crystal; symmetry; case; method; remark; result; measured
NbRh3; Pm-3m; -; DFT-PBEsol; -; "elastic constant C44 203.4 GPa; Poisson's ratio (Hill average) 0.254; longitudinal speed of sound in a polycrystal 6.572 km/s; transverse speed of sound in a polycrystal 3.775 km/s; elastic Debye temperature 515.5 K"; -
Re₆IrPd; P6̄m2; -; SevenNet-l3i5 (machine-learned potential); -; "elastic constant C44 74.47 GPa; Poisson's ratio (Hill average) 0.370; longitudinal speed of sound in a polycrystal 4.943 km/s; transverse speed of sound in a polycrystal 2.248 km/s; elastic Debye temperature 306.4 K"; -
NbMoCr2N2; P4mm; -; PET-OMat-S (machine-learned potential); -; "elastic constant C44 106.2 GPa; Poisson's ratio (Hill average) 0.295; longitudinal speed of sound in a polycrystal 7.673 km/s; transverse speed of sound in a polycrystal 4.135 km/s; elastic Debye temperature 618.1 K"; -
Ga₆P₃As₂Sb; P3m1; -; GFN1-xTB (tight binding); -; "elastic constant C44 24.46 GPa; Poisson's ratio (Hill average) 0.300; Vickers hardness (empirical estimate) 4.365 GPa; longitudinal speed of sound in a polycrystal 4.739 km/s; transverse speed of sound in a polycrystal 2.530 km/s; elastic Debye temperature 291.8 K"; -
AgY2Ge2; P4/mbm; -; PET-OMat-S (machine-learned potential); -; "elastic constant C44 63.64 GPa; Poisson's ratio (Hill average) 0.257; longitudinal speed of sound in a polycrystal 4.637 km/s; transverse speed of sound in a polycrystal 2.653 km/s; elastic Debye temperature 313.7 K"; -
Ir₂ZnC₂; I4/mmm; -; SevenNet-l3i5 (machine-learned potential); doubtful: it relaxed to a cell whose proportions differ from the given one's by over 8%; "elastic constant C44 32.47 GPa; Poisson's ratio (Hill average) 0.426; longitudinal speed of sound in a polycrystal 4.160 km/s; transverse speed of sound in a polycrystal 1.497 km/s; elastic Debye temperature 223.1 K"; -
Al₄AsP₃; P4̄3m; -; DFT (r2SCAN); -; "elastic constant C44 65.24 GPa; Poisson's ratio (Hill average) 0.258; Vickers hardness (empirical estimate) 7.600 GPa; longitudinal speed of sound in a polycrystal 7.536 km/s; transverse speed of sound in a polycrystal 4.302 km/s; elastic Debye temperature 515.5 K"; -
Ga₂AlP₂Sb; P3m1; -; MACE-MPA-0 (machine-learned potential); -; "elastic constant C44 30.48 GPa; Poisson's ratio (Hill average) 0.296; Vickers hardness (empirical estimate) 4.947 GPa; longitudinal speed of sound in a polycrystal 5.228 km/s; transverse speed of sound in a polycrystal 2.813 km/s; elastic Debye temperature 326.9 K"; -
TaNb₄C₅; R3̄m; -; PET-OMat-S (machine-learned potential); -; elastic constant C44 192.8 GPa; -
AlBNP; P-6m2; -; PET-MAD-S 1.6+D3(BJ) (machine-learned potential); -; elastic constant C44 6.60 GPa; -
K₂CaNI; P4/mmm; -; DFT-PBE; -; elastic constant C44 16.26 GPa; -
GaNb₂AsS₄; P3̄m1; -; PET-OMat-S (machine-learned potential); -; "elastic constant C44 0.88 GPa; Poisson's ratio (Hill average) 0.400"; -
TiHfCN; P3m1; -; PET-OMat-S (machine-learned potential); -; "elastic constant C44 8.88 GPa; Poisson's ratio (Hill average) 0.368"; TiHfCN (alloy, Fm-3m): Poisson's ratio = 0.21 (sound velocity)
Zn₇HgS₈; P3m1; -; MACE-MPA-0 (machine-learned potential); -; elastic constant C44 25.13 GPa; -
Si3P4; P63/m; -; DFT-PBE; doubtful; "elastic constant C44 28.70 GPa; Poisson's ratio (Hill average) 0.331; longitudinal speed of sound in a polycrystal 7.104 km/s; transverse speed of sound in a polycrystal 3.568 km/s; elastic Debye temperature 426.6 K"; -
Ga₂AlAs₂Sb; P3m1; -; PET-MAD-S 1.6 (machine-learned potential); -; "elastic constant C44 33.42 GPa; Poisson's ratio (Hill average) 0.247; Vickers hardness (empirical estimate) 5.555 GPa; longitudinal speed of sound in a polycrystal 4.734 km/s; transverse speed of sound in a polycrystal 2.744 km/s; elastic Debye temperature 310.9 K"; -
Gd₂SSe₂; P6̄m2; -; MACE-MPA-0 (machine-learned potential); -; elastic constant C44 15.59 GPa; -
NaSbO3; P4/mbm; -; DFT-PBEsol; -; elastic constant C44 92.74 GPa; -
Cd₅HgTe₆; P3m1; -; PET-OMat-S (machine-learned potential); -; "elastic constant C44 10.95 GPa; Poisson's ratio (Hill average) 0.322; longitudinal speed of sound in a polycrystal 2.909 km/s; transverse speed of sound in a polycrystal 1.489 km/s; elastic Debye temperature 149.8 K"; -
CdZn₄SSe₄; R3m; -; Stillinger-Weber (force field); -; "elastic constant C44 28.86 GPa; Poisson's ratio (Hill average) 0.300; longitudinal speed of sound in a polycrystal 4.557 km/s; transverse speed of sound in a polycrystal 2.434 km/s; elastic Debye temperature 284.1 K"; -
InGaN2; P3m1; on the lattice of InAlN2; PET-OMat-S (machine-learned potential); -; elastic constant C44 57.02 GPa; -
Ba2TiNbO6; P-3m1; -; SevenNet-0 (machine-learned potential); -; elastic constant C44 1.03 GPa; -
fcc Ir; Fm-3m; -; rSCAN; -; "elastic constant C44 273.3 GPa; Poisson's ratio (Hill average) 0.241; longitudinal speed of sound in a polycrystal 5.559 km/s; transverse speed of sound in a polycrystal 3.245 km/s; elastic Debye temperature 441.4 K"; C44 = 256 GPa (fcc, 298 K), Poisson's ratio = 0.26, longitudinal speed of sound = 5285 m/s, or 5.285 km/s (polycrystal, 293 K), transverse speed of sound = 3042 m/s, or 3.042 km/s (polycrystal, 293 K), Debye temperature = 425 K (fcc, 0 K)
Ga₂NAs; P4̄m2; -; PET-OMat-S (machine-learned potential); -; elastic constant C44 56.98 GPa; -